Computed values

[LDA] monoclinic Ge2SSe2Sn (#5), ordered C2 structure with 50% unlike-atom pairs (remark: doubtful: it relaxed to a cell whose proportions differ from the given one's by over 8%): volume = 22 Å³ per atom
[PBEsol] tetragonal Fe5GeNb4 (#123): volume = 13 Å³ per atom
[HSE06] triclinic GaN4Sc2Y (#1), ordered P1 structure with 50% unlike-atom pairs: volume = 12 Å³ per atom
[MACE-MPA-0 (machine-learned potential)] GeO2 (C2/m): volume = 10 Å³ per atom [measured: GeO2 (P42/mnm): volume = 9.20 Å³/atom (diffraction)]
[MACE-MPA-0 (machine-learned potential)] orthorhombic CaCdCu4O6 (#25): volume = 13 Å³ per atom
[LC-ωPBE] tetragonal BaCrLi2O4 (#121): volume = 13 Å³ per atom
[PET-OMat-S (machine-learned potential)] orthorhombic Ba4ISbTe2 (#69): volume = 45 Å³ per atom
[r²SCAN] Ga2Al4N3As3 (Cm): volume = 16 Å³ per atom
[r²SCAN] orthorhombic Mg2Pb3S3Se2 (#44), under 8 GPa: volume = 22 Å³ per atom
[PBEsol] guanajuatite (Bi2Se3), +0.75% biaxial strain parallel to (001): volume = 28 Å³ per atom [measured: unstrained Bi2Se3 (Pnma): volume = 28.11 Å³/atom (diffraction)]
[HSE06] Na2SiMoN4 (I-4), +3% biaxial strain in the (001) plane: volume = 14 Å³ per atom
[PET-OMAD-S (machine-learned potential)] tetragonal MoSi2Zr2 (#127): volume = 17 Å³ per atom